Simulation summary

WMoTe₄, two-dimensional crystal, -1.6% in-plane biaxial strain | DFT-LDA (remark: without LO-TO splitting) | highest phonon wavenumber at q = 0 (without LO–TO splitting): 295 cm^-1
ScGaO3 (C2/m) | MACE-MPA-0 (machine-learned potential) (remark: without LO-TO splitting) | highest phonon wavenumber at q = 0 (without LO–TO splitting): 686 cm^-1
trigonal PtNiCu₃ (No. 156) | PET-OMat-S (machine-learned potential) (remark: without LO-TO splitting) | highest phonon wavenumber at q = 0 (without LO–TO splitting): 273 cm^-1
ScPdSn (F-43m) | r2SCAN meta-GGA (remark: without LO-TO splitting) | highest phonon wavenumber at q = 0 (without LO–TO splitting): 208 cm^-1
orthorhombic TaTiSi₂ (No. 65) | PET-OMAD-S (machine-learned potential) (remark: without LO-TO splitting) | highest phonon wavenumber at q = 0 (without LO–TO splitting): 389 cm^-1
orthorhombic Nb₂Ta₂CN₃ (No. 65) | PET-MAD-S 1.6 (machine-learned potential) (remark: without LO-TO splitting) | highest phonon wavenumber at q = 0 (without LO–TO splitting): 757 cm^-1
zinc-blende ZnS (No. 216), -2.4% equibiaxial strain in (001) | GGA-PBEsol (remark: without LO-TO splitting) | highest phonon wavenumber at q = 0 (without LO–TO splitting): 294 cm^-1 [experiment: unstrained ZnS (F-43m): highest zone-centre phonon = 277 cm⁻¹ (Raman scattering at room temperature)]
AlGa (P4/mmm) | GGA-PBE (remark: without LO-TO splitting) | highest phonon wavenumber at q = 0 (without LO–TO splitting): 235 cm^-1
tetragonal TiMoCu₂ (No. 99) | MACE-MPA-0 (machine-learned potential) (remark: without LO-TO splitting) | highest phonon wavenumber at q = 0 (without LO–TO splitting): 255 cm^-1
TiSiC2 (P63mc), -4.5% uniaxial strain along [1-100] | SevenNet-l3i5 (machine-learned potential) (remark: without LO-TO splitting) | highest phonon wavenumber at q = 0 (without LO–TO splitting): 785 cm^-1
cubic TiSiO₄ (No. 216) | GGA-PBEsol (remark: without LO-TO splitting) | highest phonon wavenumber at q = 0 (without LO–TO splitting): 1071 cm^-1
trigonal Ti₂Mo₅CrN₈ (No. 156) | PET-OMat-S (machine-learned potential) (remark: without LO-TO splitting) | highest phonon wavenumber at q = 0 (without LO–TO splitting): 627 cm^-1
orthorhombic IrNi₅Cu₂Al₈ (No. 65) | SevenNet-l3i5 (machine-learned potential) (remark: without LO-TO splitting) | highest phonon wavenumber at q = 0 (without LO–TO splitting): 364 cm^-1
MgZn3O4 (I-42m), -1.5% biaxial strain in the (001) plane | GGA-PBE (remark: without LO-TO splitting) | highest phonon wavenumber at q = 0 (without LO–TO splitting): 530 cm^-1
cubic C (No. 227), under biaxial strain of +2% in the (001) plane, other dimensions fixed | CHGNet 0.3.0 (machine-learned potential) (remark: without LO-TO splitting) | highest phonon wavenumber at q = 0 (without LO–TO splitting): 988 cm^-1 [experiment: unstrained C (diamond, Fd-3m): highest zone-centre phonon = 1332 cm⁻¹ (single crystal, Raman)]
trigonal CaMg₂As₂ (No. 164) | RPBE (remark: without LO-TO splitting) | highest phonon wavenumber at q = 0 (without LO–TO splitting): 275 cm^-1